Simulation summary

* Ni3Ag [Pm-3m]: r2SCAN+SOC (remark: doubtful) density of states within about 0.2 eV of the Fermi energy 1.004 states/eV per atom
* Rh4Ir [R-3m]: HSE density of states within about 0.2 eV of the Fermi energy 0.882 states/eV per atom
* PtCu2Al3 [P-3m1]: r²SCAN calculated E_gap 0.0 eV
* Al7P2AsSb4 [R3m]: HSE calculated minimum direct band gap 1.044 eV
* BiCuO2 [R-3m]: HSE elastic constant C13 92.14 GPa, elastic constant C33 209.8 GPa, elastic constant C44 11.55 GPa, isotropic Poisson ratio (VRH) 0.396, longitudinal sound speed in the polycrystalline material 4.395 km/s, transverse acoustic velocity v_T in polycrystalline form 1.824 km/s
* AuAgPdSn [Ama2], on the lattice of AuCuPdSn: GGA-PBEsol R at 589 nm 55.12 %, 589 nm refractive index 2.191, optical extinction coefficient at a wavelength of 589 nm 3.057, 193 nm refractive index 1.573, optical extinction coefficient at a wavelength of 193 nm 1.780
* C18H16N4O2 [P-1]: r2SCAN+D3(BJ) volume per atom 9 Å³ per atom [experimental value: volume = 9.43 Å³/atom (293 K, diffraction)]
* TiCoPtAl [F-43m]: PBEsol+DMFT maximum dynamically screened moment of a d shell in the paramagnetic state 1.234 μ_B, maximum short-time (τ = 0) d-shell moment 1.655 μ_B